crystal & symmetry & case & expt. & method & result \\
\hline
Mg2Ge3O8 & P63mc & - & - & PBE0 & calculated VBM–CBM gap 5.1 eV \\
cubic perovskite BaNbO$_{3}$ & - & -3% biaxial strain in the (001) plane & unstrained BaNbO3 (Pm-3m): volume = 13.18 Å³/atom (diffraction) & PBEsol & cell volume per atom 13 A^3/atom \\